First-principles data

Compound, Space group, System, Method, Remark, Theoretical minimum vertical band gap [eV], measured
hexagonal yttrium(III) oxide, No. 164, -, GW (G₀W₀@PBE), -, 6.081, Y2O3 (Ia-3): band gap 5.6 eV (approximate)
ordered MgS0.6Te0.4, No. 160, -, PBEsol+D3, -, 1.308, -
Ba3Hf2O9Zr, No. 123, -, r2SCAN+rVV10, -, 4.036, -
tetragonal lead titanium oxide, -, +3% biaxial strain parallel to (110), GW (G₀W₀@LDA), -, 3.855, -
defect chalcopyrite cadmium gallium telluride, -, +1% biaxial strain parallel to (100), PW91, -, 1.127, -
ordered Mg0.5Zn0.5Cl2, No. 12, "+1.6% (100) biaxial strain, out-of-plane dimension fixed", HSE06@PBE, -, 5.716, -
rutile TiO2, P42/mnm, -, HSE06, -, 3.314, smallest direct gap 3.2 eV (rutile)
Ge2Si, No. 44, -, PW91, -, 0.958, -
ordered Mg0.5Zn0.5O, No. 31, -, PBE, -, 1.910, "Mg0.5Zn0.5O (alloy, P63mc): band gap 4.5 eV (film)"
Ruddlesden-Popper Ba2O4Zr, No. 139, -, LDA, -, 3.135, -
LiSbS2, P-3m1, -, rSCAN, -, 1.373, -
Sc2Ge2S5, P-3m1, -, HSE06, -, 1.368, -
ordered Ga0.75Al0.25Te0.125Se0.875, No. 156, at 8 gigapascals, optB88-vdW, doubtful: the gap is so narrow that the bands may be crossed or inverted, 0.939, -
ordered Mg1.5Zn0.5SnO4, No. 166, under uniaxial strain of +1.6% in the [0001] direction, PBE0@PBE, -, 3.868, -
wurtzite zinc(II) sulfide, No. 186, input structure: wurtzite (B4), GW (G₀W₀@PBE), -, 3.217, "band gap 3.91 eV (2H, 2 K, gap at Gamma)"
ScInN2, R-3m, +1% biaxial strain in the (0001) plane, PBEsol, -, 1.316, -
ordered Sr0.5Ca0.5TiO3, No. 123, -, rSCAN, -, 2.546, -
ordered Ge0.25Si0.75, No. 156, -, HSE06, -, 1.390, -
germanium carbide (GeC), No. 194, -, PBE+D3(BJ), -, 1.304, -
rutile-type silicon dioxide, -, -, vdW-DF2, -, 5.633, "optical gap 8.75 eV (single crystal, 290 K, optical absorption threshold)"
ordered Sn0.5Si0.5P, No. 156, -, HSE06, -, 1.917, -
cobalt antimony sulfide (CoSbS), No. 198, -1.6% biaxial strain parallel to (001), PBE0, -, 2.245, "unstrained CoSbS (Pbca): band gap 0.62 eV (single crystal, 10 K, absorption edge in optical conductivity)"
BiSbTe3, -, nanosheet, LDA, -, 1.014, -
hafnium orthosilicate (HfSiO4), No. 119, lattice parameters set to HfTiO4 values, PBE, -, 3.988, -